Computed values

crystal  symmetry  system  functional  remark  result  experiment
V3CN2  P-3m1  -  PBE  -  ΔHf -0.8 eV atom⁻¹  -
Sb2Te3 (antimony tritelluride)  Pnma  -  PBEsol+D3  doubtful  reciprocal of the direction-averaged inverse hole effective mass 1.043 mₑ  Sb2Te3 (R-3m): hole mass 0.34 m_e (300 K)
ZrTiSi2  -  (100) film, about 10 Å thick (on the ordered crystal's own axes), with Hf for the outermost Zr  PBEsol  -  D(E) averaged from about 0.2 eV below to about 0.2 eV above EF 0.569 states/eV per atom  -
half-Heusler ScNiSb  F-43m  (110) surface, 10.7 Å film  SevenNet-l3i5 (machine-learned potential)  -  E_surf 1.2 J/m2  -
C11b NbSi2  I4/mmm  -  PBE  -  D(E) averaged from about 0.2 eV below to about 0.2 eV above EF 0.313 states/eV per atom; mean magnitude of the group velocity on the Fermi surface 6.699 10⁵ m/s  -
ReVSe2S2  -  isolated sheet  PET-OMat-S (machine-learned potential)  -  ΔHf -0.7 eV atom⁻¹  -
A15 GaNb3  Pm-3n  -  PBEsol  -  volume 17 Å³ per atom  volume 17.21 Å³/atom (diffraction)
orthorhombic platinum silicide  Pnma  substitutional indium on the silicon site, 6.25% In  PBEsol  -  lattice constant a 5.629 Å; lattice parameter b 3.608 Å; cell length c 5.963 Å; average bond length at the dopant site (8 nearest neighbors) 2.741 Å; lattice volume change on a per-atom basis 1.642 %  -
NiCuIn intermetallic  P3m1  (11-20) surface plane, 4.2 Å film  PBE  -  E_surf 0.9 J/m2  -
lead tin sulfide Pb2SnS3  P2_1/m  (010) surface plane, 4.2 Å film  HSE06@PBE  -  electron affinity 3.0 eV  -
magnesium zinc oxide MgZn3O4  Pm  substitutional aluminum on the zinc site (site 2 of 3), 8.33% Al  PBEsol  -  lattice constant a 5.196 Å; lattice parameter b 3.250 Å; cell length c 5.615 Å; average bond length at the dopant site (4 nearest neighbors) 1.802 Å; lattice volume change on a per-atom basis -0.024 %  -
Cd2SSe(11-20)  P3m1  4.3 Å film  PBE+D3(BJ)  -  VBM depth below vacuum 6.1 eV  -